DFT results

Task: estimate the PET-OMat-S (machine-learned potential) result for Rh5RuAl6 (Cmmm, no. 65).
Answer: shear modulus (VRH average) 112.3 GPa, Young's modulus (Voigt–Reuss–Hill average) 282.1 GPa, Hill-averaged Poisson ratio 0.256, longitudinal acoustic velocity (polycrystalline average) 6.547 km s⁻¹, transverse wave speed c_T in a polycrystalline solid 3.750 km s⁻¹ and Debye temperature from elastic constants 521.3 K

Q: What does r2SCAN+D3(BJ) give for C3H5N9 (P-1, no. 2) (at 1.5 GPa)?
A: The volume per atom is 8.8 Å³/atom.
Experimentally, C3H5N9 (P-1) at ambient pressure has a volume of 9.92 Å³/atom (150 K, diffraction).

Q: What does LDA give for CoNi2Hg (P4/mmm, no. 123) (keeping the CoNi2Zn lattice)?
A: The density of states N(E) averaged over approximately E_F ± 0.2 eV is 0.898 states/eV per atom, the mean Fermi speed is 3.002 10⁵ m/s, the spin polarization around the Fermi energy is -56.99 % and the maximum atom-resolved spin moment is 1.536 μB.

Task: estimate the BLYP result for ordered Cs0.5K0.5ZnAs (P-3m1, no. 164) (remark: without LO-TO splitting).
Answer: highest phonon wavenumber at q = 0 (without LO–TO splitting) 214 cm^-1